DFT (PBEsol) gives In substituting for Ge in Li2ZnGeS4 (Pc) (1 in 4) a substitution energy E_sub of 1.16 eV.
HSE06 hybrid DFT gives a neutral vanadium antisite on the tantalum site (site 2 of 2) in hexagonal N6 Nb1 Ta2 V3 (P-6, no. 174) (36-atom simulation cell, with respect to the elemental phases) (remark: doubtful: it includes the strain energy of another functional's geometry) a formation energy E_f of 0.91 eV.
r2SCAN meta-GGA gives tetragonal Co1 Fe1 Hf1 Si2 (I-4m2, no. 119) a density of states N(E) averaged over approximately E_F ± 0.4 eV of 0.453 states/eV per atom.
r2SCAN meta-GGA predicts that Cu substituting for Sn in Sr2SnO4 (Cmce) (1 in 4) has a calculated largest E_g near the Fermi energy of 2.758 eV and a calculated highest occupied to lowest unoccupied eigenvalue gap of 0.131 eV. Measurements on undoped Sr2SnO4 (Cmce) find an optical gap of 4.6 eV (roughly, at an unstated temperature, by optical absorption).
PET-OMat-S (machine-learned potential) gives a neutral vacant arsenic site (Va_As) in tetragonal As2 Au4 Sr1 (P4_2/mnm, no. 136) (28-atom simulation cell, with respect to the elemental phases) a formation energy E_f of 0.32 eV.
OFR2 predicts that hexagonal Al3 Ir1 Mg2 (P6_3/mmc, no. 194) has a density of states N(E) averaged over approximately E_F ± 0.4 eV of 0.394 states/eV per atom.
r2SCAN+SOC predicts that a silicon substitutional on antimony (Si_Sb) (site 1 of 3) in tetragonal Al1 Ga3 In2 Sb6 (P-4m2, no. 115) (1 of 12 replaced) has a substitution energy E_sub of 1.17 eV.
PET-MAD-S 1.6 (machine-learned potential) gives a gallium substitutional on tin (Ga_Sn) in stannite Cu2HgSnS4 (1 of 4 replaced) a substitution energy E_sub of -0.97 eV.
PBEsol+SOC predicts that a selenium substitutional on chlorine (Se_Cl) in cubic Cl6 Li1 Lu1 Rb2 (Fm-3m, no. 225) (16.7% Se substitution) has a net spin magnetization integrated over the cell of 0.989 μ_B, a largest local magnetic moment (spin contribution) of 0.468 μ_B and a maximum absolute local orbital moment of 0.155 μ_B.
HSE06 hybrid DFT predicts that orthorhombic Ba5 In2 Zn1 (Pbam, no. 55) has a calculated E_gap of 0.00 eV.
SCAN+rVV10 gives a neutral vacant rhodium site (Va_Rh) in cubic B1 Hf1 Rh3 (Pm-3m, no. 221) (supercell size: 35 atoms) a calculated highest occupied to lowest unoccupied eigenvalue gap of 0.000 eV.
HISS gives a hexagonal barium iridate(11-20) slab (P6_3mc, no. 186) (11.4 Å thick film) a density of states N(E) averaged over approximately E_F ± 0.2 eV of 0.163 states/eV per atom.
HSE06 hybrid DFT gives a tetragonal Pd5 Sc4 Y1(101) slab (P4/mmm, no. 123) (6.5 Å thick film) a density of states N(E) averaged over approximately E_F ± 0.2 eV of 0.582 states/eV per atom.
DFT-LDA gives a free-standing 2D crystal of monoclinic Hf1 Pt3 S8 (C2/m, no. 12) (2L) a calculated E_gap of 0.78 eV.
r2SCAN meta-GGA predicts that an arsenic substitutional on copper (As_Cu) (site 1 of 2) in orthorhombic Cu3 O5 Sr2 (Cmmm, no. 65) (1 of 12 replaced) has an a-axis length of 3.929 Å, a b-axis length of 19.45 Å, a unit-cell parameter c of 3.520 Å, an average nearest-neighbor distance at the 4-coordinate dopant site of 1.894 Å and a ΔV/V (per-atom volumes) of 2.286 %.
DFT (PBEsol) gives a silver substitutional on platinum (Ag_Pt) (14-fold site) in tetragonal Al4 Ni1 Pt3 (P4/mmm, no. 123) (1 of 12 replaced) a density of states N(E) averaged over approximately E_F ± 0.4 eV of 0.357 states/eV per atom.
optB88-vdW gives a free-standing 2D crystal of monoclinic Mo1 S4 Te4 W3 (Cm, no. 8) (2L) an ionization potential (IP) of 5.05 eV.
HSE06 hybrid DFT gives rhodium(III) oxide(II) a calculated E_gap of 2.59 eV. Measurements on Rh2O3 (I, R-3c) find a band gap of 1.4 eV.
vdW-DF-cx gives a neutral native hydrogen interstitial (H_i) in tetragonal phosphonium bromide (P4/nmm, no. 129) (supercell size: 48 atoms) a net spin magnetization integrated over the cell of 0.999 μ_B.
HSE06 hybrid DFT gives Ca3RuO6 (R-3) a calculated largest E_g near the Fermi energy of 1.067 eV, a calculated highest occupied to lowest unoccupied eigenvalue gap of 0.025 eV and a largest local magnetic moment (spin contribution) of 1.489 μ_B.
GAM gives a neutral cobalt antisite on the zirconium site (Co_Zr) in rhombohedral Co1 Ir1 Zr2 (R-3m, no. 166) (supercell size: 32 atoms) a density of states N(E) averaged over approximately E_F ± 0.4 eV of 0.720 states/eV per atom, a spin polarisation in the vicinity of the Fermi level of -10.68 %, a net spin magnetization integrated over the cell of 2.28 μ_B and a largest local magnetic moment (spin contribution) of 1.998 μ_B.
PET-OMat-S (machine-learned potential) gives tetragonal Cd1 Hg4 S1 Se4 (I-4m2, no. 119) (remark: without LO-TO splitting) a highest phonon wavenumber at q = 0 (without LO–TO splitting) of 213 1/cm.
r2SCAN+rVV10 predicts that orthorhombic Cd2 S1 Se5 Sn4 (Cmmm, no. 65) has a V/N of 25.4 Å3/atom.
optB88-vdW gives a tetragonal Ge2 Pd1 Y2(100) slab (P4/mbm, no. 127) (10.1 Å thick film) a calculated E_gap of 0.00 eV.